DFT results

cubic barium stannate by revPBE => compression modulus 124 GPa; vs expt.: bulk modulus = 146 GPa (cubic, ceramic)
BGSe (BaGa4Se7) (Pc) by MS2 => computed energy band gap 2.03 eV; vs expt.: band gap = 2.64 eV
B2 ScRu (Pm-3m) by DFT (LDA) => heat of formation -0.54 eV atom⁻¹; vs expt.: formation enthalpy = -89 kJ/mol, or -0.4612 eV/atom (powder, direct synthesis calorimetry)
wolframite-type magnesium tungstate, geometry optimized with r2SCAN by B3LYP => computed energy band gap 5.18 eV; vs expt.: band gap = 4.95 eV (77 K, excitation threshold of thermally stimulated luminescence)
CaF2 (Fm-3m) by r²SCAN+rVV10 => heat of formation -4.29 eV atom⁻¹; vs expt.: formation enthalpy = -1228 kJ/mol (298 K)
Ir2S3 (Pbcn) by r²SCAN+rVV10 => a-axis lattice constant 8.476 Å, lattice constant b 6.011 Å, c-axis lattice parameter 6.149 Å
barium magnesium fluoride (BaMgF4) (Cmc21) by r²SCANh (remark: of the electrons alone, at long wavelengths) => index of refraction 1.48, double refraction 0.0273; vs expt.: refractive index = 1.4674 (single crystal, greatest principal value)
AuCu3-type TmIn3 by HSE06+D3 => volume 22.7 Å³/atom; vs expt.: volume = 23.53 Å³/atom (diffraction)
pyrite-type silicon diarsenide (Pa-3) by rev-vdW-DF2 => volume 18.8 Å³/atom; vs expt.: volume = 18.21 Å³/atom (diffraction)
CrB-type ZrPt by vdW-DF2 => volume 20.9 Å³/atom; vs expt.: ZrPt (Pm-3m): volume = 18.13 Å³/atom (diffraction)
Ba3Ho2P4S16 (Pbcn) by HSEsol (remark: 4f levels left out) => computed minimum direct band gap 3.36 eV
cesium bismuth telluride (CsBi4Te6) (C2/m) by DFT-r2SCAN => heat of formation -0.44 eV atom⁻¹